Calculated properties

Formula  Symmetry  System  Functional  Atomic volume [Å³ per atom]  measured
Au3CuSn4  P-3m1  +2% (0001) biaxial strain  PET-OMat-S (machine-learned potential)  23.3  -
ordered Ga0.75Al0.25As  Pmm2  -1% (100) biaxial strain  GFN1-xTB (tight binding)  23.1  -
CMoNbSi  R3m  -  PBEsol  13.3  -
Sc2C  P-3m1  -  r2SCAN  18.1  -
VW  Cmmm  -4.5% (001) biaxial strain  CHGNet 0.3.0 (machine-learned potential)  14.4  -
CsCl-type AlRh  -  under 6 GPa  PBE  13.2  -
Li2N6NbOs  R-3  -  PBEsol  11.7  -
Fe3Pd5  Pm  -  EAM (force field)  13.7  -
SrAl2HfO6  R32  -  MACE-MPA-0 (machine-learned potential)  10.5  -
Cs2TaNbO6  Fm-3m  -  MACE-MPA-0 (machine-learned potential)  14.4  -
cinnabar HgTe  P3121  -  PET-MAD-S 1.6 (machine-learned potential)  33.3  HgTe (F-43m): volume 33.85 Å³/atom (diffraction)
AlGaSe4Zn  I-4  under 0.5 GPa  PET-OMat-S+D3(BJ) (machine-learned potential)  23.4  -
CrMoS2Se2  P3m1  -1.2% (0001) biaxial strain  rev-vdW-DF2  18.2  -
ordered Si3.5Ge0.5C3  R3m  under 1 GPa  GFN1-xTB (tight binding)  12.9  -
Br2CaCl2Mg  Cm  -  PET-OMat-S+D3(BJ) (machine-learned potential)  27.1  -
ordered PtSe1.25Te0.75  P3m1  [1-100] axis strained uniaxially by +1%  PBE+D3(BJ)  21.4  -
γ-CuI  -  -  MACE-MPA-0 (machine-learned potential)  28.2  volume 27.74 Å³/atom (diffraction)
Cd2SnZnO4  P4mm  -  PBE  15.6  -
ordered In0.75Ga0.25N  P3m1  +1.5% (0001) biaxial strain  r2SCAN  14.9  -
NiO  P42/mmc  -  PBEsol  9.6  NiO (Fm-3m): volume 9.12 Å³/atom (diffraction)
KSb2  C2/m  -  PBEsol  35.9  -
ordered Ge0.25Si0.75  R3m  [0001] axis strained uniaxially by +2.4%  PBEsol  21.0  -
ordered W0.5Mo0.5O3  Fm-3m  -  PBE  14.0  -
HfTaNb2N4  P2/m  -  r2SCAN  10.9  -